{"compound": "VPt3Zn2", "space_group": "P4/mmm", "system": "-0.8% biaxial strain in the (001) plane", "method": "SevenNet-l3i5 (machine-learned potential)", "volume [Å³/atom]": 14.5}
{"compound": "KNaMgCdBi2", "space_group": "Pmm2", "method": "DFT-LDA", "volume [Å³/atom]": 29.4}
{"compound": "PbMg2ZnTe4", "space_group": "Pmm2", "method": "r²SCAN", "mean electron mass [m_e]": 0.52}
{"compound": "TiCu5", "space_group": "F-43m", "method": "WC", "density of states within about 0.2 eV of the Fermi level [states/eV per atom]": 0.710}
{"compound": "C8H9ClN2O3", "space_group": "P-1", "method": "HSE06+D3", "calculated band gap [eV]": 4.35}
{"compound": "LaRe2B2", "space_group": "I4/mmm", "method": "SCAN", "density of states within about 0.2 eV of the Fermi level [states/eV per atom]": 0.429}
{"compound": "ordered Ga0.375Al0.625As", "space_group": "Cm", "system": "+2.25% strain applied along the [001] axis", "method": "WC", "calculated band gap [eV]": 0.92}
{"compound": "Pb5Te2I6", "space_group": "C2/m", "method": "HSEsol", "calculated smallest direct gap [eV]": 1.887}
{"compound": "Cd3CaO4", "space_group": "Cmmm", "method": "HSE", "volume [Å³/atom]": 13.3}
{"compound": "ordered K2Na0.5Li0.5BP2", "space_group": "Cm", "system": "at 3 gigapascals", "method": "HLE17", "hole mass (harmonic mean over directions) [m_e]": 1.426, "median energy of the optical transitions [eV]": 4.901}
{"compound": "MgLa3N", "space_group": "Pmmm", "method": "HSE", "energy of formation [eV/atom]": -0.60}
{"compound": "Ga3AlBAs5", "space_group": "R3m", "system": "on the lattice of Ga3AlBP5", "method": "PET-OMat-S (machine-learned potential)", "bulk modulus [GPa]": 119}
{"compound": "SrRuAl2", "space_group": "Cmcm", "method": "r²SCAN", "energy of formation [eV/atom]": -0.39}
{"compound": "Li2InScSSe3", "space_group": "P1", "system": "at the lattice parameters of Li2InAlSSe3", "method": "HSE", "mean electron mass [m_e]": 0.72}
{"compound": "MnPd2In", "space_group": "I4/mmm", "method": "MACE-MPA-0 (machine-learned potential)", "remark": "doubtful: it relaxed to a cell whose proportions differ from the given one's by over 8%", "elastic constant C44 [GPa]": 74.33, "Poisson's ratio (Hill average)": 0.353, "longitudinal speed of sound in a polycrystal [km/s]": 4.358, "transverse speed of sound in a polycrystal [km/s]": 2.076, "elastic Debye temperature [K]": 273.4}
{"compound": "Ir2AgPt3Ni2Al8", "space_group": "Amm2", "method": "HSE", "remark": "doubtful: it includes the strain energy of another functional's geometry", "energy of formation [eV/atom]": -0.86}
{"compound": "CdI2-type SiS2", "experimental value": "SiS2 (I-42d): volume 21.34 Å³/atom (diffraction)", "method": "DFT-LDA", "volume [Å³/atom]": 17.5}
{"compound": "TiNi6Ga", "space_group": "P4/mmm", "method": "r²SCAN", "volume [Å³/atom]": 11.2}
{"compound": "TiFeIr6", "space_group": "P-6m2", "method": "GGA-PBEsol", "remark": "not the ground state", "elastic constant C13 [GPa]": 185.0, "elastic constant C33 [GPa]": 595.8, "elastic constant C44 [GPa]": 131.4, "largest spin moment on one atom [μB]": 2.060, "Poisson's ratio (Hill average)": 0.275, "longitudinal speed of sound in a polycrystal [km/s]": 5.296}
{"compound": "Sn2MnTe4", "space_group": "C2/m", "system": "↑↑↓", "method": "optB86b-vdW", "net moment [μB/atom]": 0.17}
{"compound": "Pt5Ag", "space_group": "P4/mmm", "system": "-0.8% biaxial strain parallel to (100)", "method": "DFT-LDA", "volume [Å³/atom]": 14.8}
{"compound": "Ga2AlN2P", "space_group": "P3m1", "system": "at 10 gigapascals", "method": "rMS-RPBEl", "volume [Å³/atom]": 13.1}
{"compound": "RhCuZn4", "space_group": "C2/m", "method": "DFT-LDA", "density of states within about 0.2 eV of the Fermi level [states/eV per atom]": 0.344}
{"compound": "C18H18Cl2N2O2", "space_group": "P-1", "system": "-3% biaxial strain in (010), no Poisson relaxation", "method": "rVV10", "energy relative to the unstrained cell [meV/atom]": 1.882, "mean in-plane stress, positive in tension [GPa]": -1.169}
{"compound": "CaLu2O4", "space_group": "Fd-3m", "method": "GGA-PBEsol", "Poisson's ratio (Hill average)": 0.326, "longitudinal speed of sound in a polycrystal [km/s]": 5.173, "transverse speed of sound in a polycrystal [km/s]": 2.629, "elastic Debye temperature [K]": 357.7}
{"compound": "LaAlCl6", "space_group": "C2", "method": "PBEsol0", "calculated smallest direct gap [eV]": 6.517}
{"compound": "Ta4Ru2NiAl9", "space_group": "P4mm", "system": "-4.5% biaxial strain in the (001) plane", "method": "HSE", "volume [Å³/atom]": 14.7}
{"compound": "ZrNb3Se8", "space_group": "R-3m", "method": "r²SCAN+rVV10", "lattice constant a [Å]": 7.119, "lattice constant c [Å]": 19.27, "density [g/cm³]": 5.898, "mean distance to the nearest neighbour [Å]": 2.616, "shortest distance from Se to its first shell of neighbours [Å]": 2.611, "longest distance from Se to its first shell of neighbours [Å]": 2.663}
{"compound": "La2Mn4RhB4", "space_group": "Fmmm", "method": "GGA-PBEsol", "net moment [μB/atom]": 0.53}
{"compound": "Gd3AsO7", "space_group": "C222_1", "method": "r²SCAN", "net moment [μB/atom]": 1.91}
{"compound": "chalcopyrite CdSnP2", "space_group": "I-42d", "system": "+2% biaxial strain parallel to (100)", "experimental value": "unstrained CdSnP2 (chalcopyrite, I-42d): band gap 1.17 eV (direct, lowest interband transition A)", "method": "B3PW91", "calculated smallest direct gap [eV]": 1.325}
{"compound": "KSeO4", "space_group": "P-1", "system": "+2.25% uniaxial strain along [100], other dimensions held", "method": "GGA-PBEsol", "calculated band gap [eV]": 3.12}